DFT results

formula	symmetry	system	theory	remark	result	experimental value
BiCuOSe	P4/nmm	-	HSE	-	elastic modulus C$_{33}$ 108 GPa; elastic modulus C$_{44}$ 30.7 GPa; elastic modulus C$_{66}$ 48.7 GPa	-
KCu3S2	C2/m	-	revPBE+D3	-	volume 16.7 Å³ per atom	volume 18.23 Å³/atom (diffraction)
chalcopyrite ZnGeAs$_{2}$	-	-	r2SCAN0	-	formation energy -0.27 eV per atom	formation enthalpy -73.2 kJ/mol
pyrite-type RuSe$_{2}$	-	-	RPBE	-	volume 18.3 Å³ per atom	volume 17.42 Å³/atom (diffraction)
chalcopyrite CdSiAs$_{2}$	-	-	r²SCAN	-	static ε$_{r}$ 13.8	-
δ-CsSnI$_{3}$	-	-	HSE	-	volume 45.9 Å³ per atom	volume 43.59 Å³/atom (300 K, diffraction)
ZrS$_{3}$	P2$_{1}$/m	-	r2SCAN0	the highest of several in any direction	ω$_{LO}$(q → 0) 571 cm⁻¹	-
NaSmP$_{2}$S$_{6}$	P2$_{1}$/c	-	LDA	-	lattice parameter a 11.320 Å; length of lattice vector b 7.206 Å; c 10.808 Å; lattice angle β 111.81 °	-
SrGa$_{2}$S$_{4}$	Fddd	-	BLYP	-	calculated band-gap energy 2.66 eV	band gap 3.93 eV (orthorhombic layered, powder, UV-vis-NIR diffuse reflectance)
MnAl$_{2}$O$_{4}$ spinel	Fd$\bar{3}$m	-	PBEsol, Reuss's bound at 300 K, on the crystal relaxed again in that	-	bulk modulus 187 GPa	bulk modulus 200 GPa (single crystal, Brillouin scattering)
Tl$_{4}$CdI$_{6}$	P4/mnc	-	r2SCAN0	-	lattice parameter a 9.302 Å; c 9.833 Å	a = 9.222, c = 9.603 Å (diffraction)
Ca$_{2}$CuO$_{3}$	Immm	-	r2SCAN, Reuss's bound, as under hydrostatic pressure	-	bulk modulus 120 GPa	-
chalcopyrite CuGaSe$_{2}$	-	on the r2SCAN structure	CAM-B3LYP	-	calculated band-gap energy 3.81 eV	band gap 1.68 eV (chalcopyrite, 300 K)
Pb4FeSb6S14	P21/c	-	HSE06+D3	D3 may have made this false; near a switch in D3	bulk modulus 45 GPa	-
pyrochlore Nd$_{2}$Zr$_{2}$O$_{7}$	-	-	LDA	-	formation energy -3.78 eV per atom	formation enthalpy -967.24 kcal/mol (298 K)
wurtzite InN	P63mc	-	r2SCANh	without LO-TO splitting	ω$_{max}$(Γ) 589 cm⁻¹	InN (F-43m): highest zone-centre phonon 457 cm⁻¹ (film, Raman scattering)